1. lead silicide PbSi$_3$ (space group C2/m, monoclinic): LDA average volume per atom 23.1 Å³/atom
2. Ta2WNb2C5 (space group P3m1): optPBE-vdW average volume per atom 11.5 Å³/atom
3. CsPbCl$_3$ (cesium lead trichloride) (space group R$\bar{3}$c, rhombohedral): PBEsol+D3(BJ) average volume per atom 33.1 Å³/atom [measured: CsPbCl3 (Pm-3m): volume 35.22 Å³/atom (diffraction)]
4. MgCd2HgSe4 (space group Pmm2): PBEsol average volume per atom 27.8 Å³/atom
5. MgSiPAs (space group I2$_1$2$_1$2$_1$, orthorhombic): PBEsol average volume per atom 22.0 Å³/atom
6. CsCl-type calcia: PET-OMAD-S (machine-learned potential) average volume per atom 12.0 Å³/atom [measured: CaO (Fm-3m): volume 13.95 Å³/atom (298 K, diffraction)]
7. tantalum platinum nitride Ta$_3$PtN (space group Pmmm, orthorhombic): HSE06 average volume per atom 14.7 Å³/atom
8. Hf2SnS6 (space group P-3m1), at 1 GPa: rVV10 average volume per atom 22.4 Å³/atom
9. Ge4SSeTe2 (space group R3m), -1.5% biaxial strain in the (0001) plane: rev-vdW-DF2 average volume per atom 25.2 Å³/atom
10. Mg$_2$Cd$_2$STe$_3$ (space group Pmm2, orthorhombic): r²SCAN average volume per atom 31.5 Å³/atom
11. barium gold aluminum germanide BaAuAl$_2$Ge (space group I4mm, tetragonal): LDA average volume per atom 21.3 Å³/atom
12. intermetallic Mg$_4$IrPtAl$_2$ (space group P$\bar{6}$m2, hexagonal): SCAN+rVV10 average volume per atom 17.2 Å³/atom
13. cadmium mercury sulfide CdHgS$_2$ (space group P3m1, trigonal): PBEsol average volume per atom 25.2 Å³/atom
14. intermetallic MoCo$_2$ (space group Immm, orthorhombic), under biaxial strain of +3% in the (001) plane: r²SCAN average volume per atom 12.8 Å³/atom
15. high-temperature tetragonal niobium oxide phosphate: PBEsol average volume per atom 12.1 Å³/atom [measured: NbPO5 (P4/n): volume 11.97 Å³/atom (diffraction)]
16. Sn3Se4Te2 (space group P3m1), at 2 GPa: LDA (remark: doubtful: it relaxed to a cell whose proportions differ from the given one's by over 8%) average volume per atom 24.8 Å³/atom